HSE06 hybrid DFT predicts that SrAs2O6 (space group P63/mcm) has a volume per atom of 12.4 Å^3/atom. r2SCAN meta-GGA gives hexagonal potassium sodium hafnium oxide (KNa3Hf2O6) (space group P6_3/mcm, No. 193) a volume per atom of 13.4 Å^3/atom. r2SCAN meta-GGA predicts that monoclinic lithium manganese tin selenide (Li2MnSnSe4) (space group Pc, No. 7) has a volume per atom of 25.6 Å^3/atom. optB86b-vdW gives tetragonal lanthanum magnesium nitride (La2MgN2) (space group I4/mmm, No. 139) a volume per atom of 19.2 Å^3/atom. r²SCAN+rVV10 predicts that scandium orthoaluminate perovskite has a volume per atom of 9.2 Å^3/atom. Experimentally, it has a volume of 9.30 Å³/atom (283 K, diffraction). r²SCAN+rVV10 gives La4CoIn (space group C2/m) a volume per atom of 29.5 Å^3/atom. r²SCAN+U gives CdFe2(AsO4)2(OH)2 (space group P21/c) a volume per atom of 11.7 Å^3/atom. r2SCAN meta-GGA gives orthorhombic intermetallic Ca3Pd2Ga2 (space group Pbcm, No. 57) a volume per atom of 22.6 Å^3/atom.